{"compound": "Pu2Hg3Bi3", "space_group": "P-4m2", "method": "DFT-r2SCAN", "largest atomic moment [μB]": 5.32, "magnetisation [T]": 0.00, "size of the spin polarisation at Fermi level [%]": 0.00, "lead of parallel spins over the best other order [meV per magnetic atom]": -24}
{"compound": "LaBiOS2", "space_group": "P4/nmm", "method": "HSE06+D3", "calculated least direct gap [eV]": 1.17, "calculated band gap with spin-orbit coupling [eV]": 0.61, "density [g/cm³]": 6.51, "energy above competing phases [meV/atom]": 9, "measured": "band gap = 1.1 eV (layered BiS2-type, ceramic, 300 K, ultraviolet photoemission), band gap = 1.0 eV (tetragonal layered, CeOBiS2 type, powder, diffuse reflectance)"}
{"compound": "CdMnI₄", "space_group": "C2/m", "method": "r2SCAN+rVV10", "electrons' distance to the next band at their edge [eV]": 0.81, "holes' least distance to the next band, among the states near their edge [eV]": 0.05, "hole mass in the lightest direction [mₑ]": 0.40, "hole mass in the heaviest direction [mₑ]": 9.25, "distance from the holes' edge to the other spin's [eV]": 0.50, "holes' distance to the next band at their edge [eV]": 0.11}
{"compound": "Cu3Ga", "space_group": "Pmmn", "method": "DFT-r2SCAN", "density [g/cm³]": 8.91, "energy above competing phases [meV/atom]": -3, "cohesive energy [eV/atom]": 3.73, "states at Fermi level [per eV per atom]": 0.30}
{"compound": "Y4As2O", "space_group": "I4/mmm", "system": "(001) surface", "method": "r2SCAN+rVV10", "work function [eV]": 3.27}
{"compound": "Mo₉Se₁₁", "space_group": "P6₃/m", "method": "DFT-r2SCAN", "bulk modulus [GPa]": 36}
{"compound": "Ti₂Cr₂C₃", "space_group": "R3̄m", "method": "DFT-r2SCAN", "volume [Å³/atom]": 10.5}
{"compound": "Sr₅Ge₂N₆", "space_group": "C2/c", "method": "r2SCAN+rVV10", "depth of the self-trapped hole's level [eV]": 0.73, "hole self-trapping energy [eV]": 0.19}
{"compound": "double perovskite Sr₂ZnTeO₆", "space_group": "I4/m", "method": "DFT-r2SCAN", "volume [Å³/atom]": 12.6}
{"compound": "Th", "space_group": "Fm-3m", "system": "(111) surface", "method": "the study of adsorption in HSE06 (starting from r2SCAN's structures)", "adsorption energy of H by HSE06 [eV]": -0.84, "adsorption energy of S by HSE06 [eV]": -2.95, "adsorption energy of H less that of S by HSE06 [eV]": 2.11}
{"compound": "Ba₂ZnTeO₆", "space_group": "Fm3̄m", "method": "DFT-HSE06", "electronic permittivity": 3.96, "lowest optical vibration at Γ [cm⁻¹]": 119, "highest vibration at Γ, with the longitudinal shift [cm⁻¹]": 732}
{"compound": "InV₃O₉", "space_group": "C2/c", "system": "(1 0 0) facet, slab: large", "method": "the study of adsorption in HSE06 (starting from r2SCAN's structures)", "adsorption energy of OH by HSE06 [eV]": 1.50}
{"compound": "CuAu-type AgInS₂", "system": "(0 0 1) facet", "method": "r2SCAN+rVV10", "surface energy [J/m2]": 0.41}
{"compound": "ZrV₃O₉", "space_group": "Cc", "method": "r2SCAN+U", "volume [Å³/atom]": 17.0}
{"compound": "IrCu47Sn16", "space_group": "Cm", "system": "dilute Ir solute", "method": "DFT-r2SCAN", "heat of solution of the dopant [eV]": -0.09, "heat of solution of the dopant at saturation [eV]": 0.81, "change of volume by one atom of the dopant [Å³]": 2.6, "binding energy of the dopant with a vacancy [eV]": -0.01}
{"compound": "YTa₃O₉", "space_group": "P2₁/m", "system": "O vacancy defect", "method": "the study of a defect (r2SCAN, against HSE06's band edges, with one trapped carrier's self-interaction removed)", "mid-gap formation energy of an O vacancy at the oxygen-poor limit [eV]": -2.17}
{"compound": "Nb₅₄S", "space_group": "P4/mmm", "system": "no spin", "method": "DFT-r2SCAN", "volume [Å³/atom]": 18.1}
{"compound": "Cs₁₂Ir₃MoF₂₈", "space_group": "Immm", "method": "DFT-r2SCAN", "shear modulus [GPa]": 8, "Young's modulus [GPa]": 22}
{"compound": "Pb₂MnTeO₆", "space_group": "C2/m", "method": "r2SCAN+U", "density [g/cm³]": 8.63, "energy above competing phases [meV/atom]": 9, "measured": "Pb2MnTeO6 (cubic, Fm-3m): density = 8.643 g/cm³ (single crystal, X-ray density)"}
{"compound": "chalcopyrite LiInSe2", "space_group": "I-42d", "method": "HSE06+D3", "net moment [μB/atom]": 0.00}
{"compound": "ReOs₃", "space_group": "P6₃/mmc", "method": "DFT-r2SCAN", "volume [Å³/atom]": 14.2}
{"compound": "TiAg3", "space_group": "Pmmn", "system": "(021) surface", "method": "DFT-r2SCAN", "work function [eV]": 4.22}
{"compound": "K₂Ti₃O₇", "space_group": "P2₁/m", "method": "DFT-r2SCAN", "bulk modulus [GPa]": 99}
{"compound": "TaMo", "space_group": "Cmmm", "system": "(0 0 1) facet", "method": "DFT-r2SCAN", "surface energy [J/m2]": 2.93}
{"compound": "Sr₂Sb₂O₇", "space_group": "Imma", "system": "(0 0 1) facet", "method": "r2SCAN+rVV10", "surface energy [J/m2]": 1.77}
{"compound": "AgCdInS3", "space_group": "C2221", "method": "an optimally tuned hybrid with spin-orbit coupling", "calculated band gap [eV]": 1.97}
{"compound": "Cu2O", "space_group": "Pn-3m", "system": "(111) surface", "method": "DFT-r2SCAN", "ionization energy [eV]": 4.97, "measured": "ionisation energy = 5.78 eV ((111) face, 90 K, 6 eV laser photoemission)"}
{"compound": "Sc₆Se₅", "space_group": "C2/m", "method": "DFT-r2SCAN", "density [g/cm³]": 4.72, "energy above competing phases [meV/atom]": 58, "cohesive energy [eV/atom]": 4.95, "states at Fermi level [per eV per atom]": 0.57}
{"compound": "Al10Ge2O19", "space_group": "Pm", "method": "DFT-r2SCAN", "volume [Å³/atom]": 11.4}
{"compound": "HfPtSi", "space_group": "F-43m", "method": "DFT-r2SCAN", "shear modulus [GPa]": 73, "Young's modulus [GPa]": 192}
{"compound": "Sr2FeReO6", "space_group": "I4/m", "system": "neutral O vacancy, O-rich", "method": "DFT-r2SCAN", "defect formation energy [eV]": 4.69}
{"compound": "Tl₃Mo₁₅Se₁₉", "space_group": "P2₁/m", "method": "DFT-r2SCAN", "density [g/cm³]": 6.93, "energy above competing phases [meV/atom]": 39, "cohesive energy [eV/atom]": 4.35, "states at Fermi level [per eV per atom]": 0.36}